DFT results

With GGA-PBE, we obtain for zinc-blende aluminum antimonide an average volume per atom of 30.1 A^3/atom. Experiment gives it a volume of 28.86 Å³/atom (diffraction).
Calculations on ScF<sub>3</sub> (scandium fluoride) (space group Pm-3m, cubic) with DFT-LDA yield an average volume per atom of 15.6 A^3/atom. In experiments on it, the volume is 16.15 Å³/atom (300 K, diffraction).
Calculations on ilmenite-type GeMnO<sub>3</sub> with GGA-PBEsol (remark: not the ground state) yield an average volume per atom of 10.4 A^3/atom. When GeMnO3 (Pbca) is measured, the volume is 12.07 Å³/atom (diffraction).
Calculations on CdHg<sub>4</sub>S<sub>5</sub> (space group I-4m2, tetragonal) (+1.5% uniaxial deformation along [110]) with PET-OMat-S (machine-learned potential) yield an average volume per atom of 26.9 A^3/atom.
Calculations on anatase-type ZrO2 (space group I41/amd) with GGA-PBEsol yield an average volume per atom of 14.1 A^3/atom. In experiments on ZrO2 (P21/c), the volume is 11.72 Å³/atom (diffraction).
With PBE+D3(BJ), we obtain for GaB5N4P2 (space group Amm2) (at 4.5 GPa) an average volume per atom of 10.6 A^3/atom.
Calculations on Ta (space group Im-3m) with GGA-PBEsol yield an average volume per atom of 17.7 A^3/atom. In experiments on it, the volume is 18.06 Å³/atom (diffraction).
With PBE+U, we obtain for Li<sub>3</sub>LuV<sub>4</sub>O<sub>12</sub> (space group P1, triclinic) an average volume per atom of 10.0 A^3/atom.
With WC, we obtain for Ta<sub>2</sub>C (tantalum hemicarbide) (space group Pbcn, orthorhombic) an average volume per atom of 13.6 A^3/atom. Experiment gives Ta2C (P-3m1) a volume of 13.77 Å³/atom (293 K, diffraction).
Calculations on Mg<sub>2</sub>SnSiN<sub>4</sub> (space group I-4, tetragonal) (-0.8% uniaxial deformation along [001]) with GGA-PBE yield an average volume per atom of 12.5 A^3/atom.
Calculations on Sn<sub>3</sub>S<sub>2</sub>Se (space group Immm, orthorhombic) with optB88-vdW yield an average volume per atom of 26.7 A^3/atom.
With GGA-PBEsol, we obtain for spinel silicon nitride (-0.5% isotropic strain within the (001) plane) an average volume per atom of 8.2 A^3/atom. Measurements on unstrained Si3N4 (P63/m) find a volume of 10.39 Å³/atom (200 K, diffraction).
With GGA-PBEsol, we obtain for PrCrSe<sub>3</sub> (space group Pm-3m, cubic) an average volume per atom of 22.1 A^3/atom.
With PET-OMAD-S (machine-learned potential), we obtain for α-NaS (space group P-62m) (at 2 GPa) an average volume per atom of 20.8 A^3/atom. Experimentally, NaS (R-3m) at ambient pressure has a volume of 26.23 Å³/atom (diffraction).
With r²SCAN, we obtain for Ba<sub>3</sub>ZrTi<sub>2</sub>O<sub>9</sub> (space group Cmm2, orthorhombic) (+1.6% isotropic strain within the (100) plane) an average volume per atom of 14.0 A^3/atom.
With RPBE, we obtain for cubic sodium bismuthide an average volume per atom of 30.0 A^3/atom.